First-principles data

DFT (LDA) gives a thin (100)-oriented layer of potassium trifluoromanganate (≈9 Å thick, F → Cl substitution at the outermost F sites) a theoretical E_gap of 1.2 eV.
DFT-HSE06 predicts that a (100)-oriented surface of titanium palladium silicide Ti2PdSi2 (space group P4/mbm) (9.3 Å thick film) has a theoretical E_gap of 0.0 eV.
DFT-HSE06 predicts that the (010) surface of Hf3TaNb2C6 (space group C2/m) (14.4 Å film) has a theoretical E_gap of 0.0 eV.
HISS predicts that a (100) film of Fe4Pd4Ni5 (about 9 Å thick (on the ordered crystal's own axes)) has a theoretical E_gap of 0.0 eV.
HISS gives a (10-11)-oriented surface of magnesium beryllium nitride MgBe2N2 (space group P-3m1) (9.1 Å thick film) a theoretical E_gap of 4.2 eV.
HISS predicts that the (11-20) surface of CaPdSeO6 (space group P312) (10.0 Å film) has a theoretical E_gap of 2.8 eV.
r2SCAN+SOC predicts that the scandium gold silicide ScAu2Si (space group Cmcm) has a theoretical E_gap of 0.0 eV.
MS1 gives a (001)-oriented surface of palladium gallium germanide Pd8GaGe2 (space group Immm) (11.6 Å thick film) a theoretical E_gap of 0.0 eV.
DFT-r2SCAN predicts that heterogenite (HCoO2) (space group R-3m) has a theoretical E_gap of 1.7 eV.
DFT-r2SCAN predicts that a (10-10)-oriented surface of Mg-Zr-Al compound MgZrAl (space group P-62m) (6.8 Å thick film) has a theoretical E_gap of 0.0 eV.
HISS+SOC predicts that the (100) surface of Cu2InGaSe2Te2 (space group C2) (14.7 Å film) has a theoretical E_gap of 1.9 eV.
DFT-HSE06 predicts that a (001)-oriented surface of zirconium cobalt germanide Zr2CoGe (space group P2_1/m) (6.9 Å thick film) has a theoretical E_gap of 0.0 eV.
DFT-r2SCAN predicts that a thin (001)-oriented layer of Pt-Pd-Sn compound PtPd8Sn2 (slab thickness of about 12 Å, indexed in the ordered cell, Pd atoms nearest the surface replaced with Au) has a theoretical E_gap of 0.0 eV.
HSE12s gives the Sc-Cu-Sn compound Sc2Cu2Sn (space group P4/mbm) a theoretical E_gap of 0.0 eV.
DFT-HSE06 gives ordered Mg0.4Cd0.6Te (space group I-4m2) a theoretical E_gap of 2.1 eV. Experiment gives Mg0.4Cd0.6Te (alloy, F-43m) a band gap of 2.35 eV (film, 5 K).
DFT-r2SCAN predicts that the Sc-Zr compound ScZr7 (space group Immm) has a theoretical E_gap of 0.0 eV.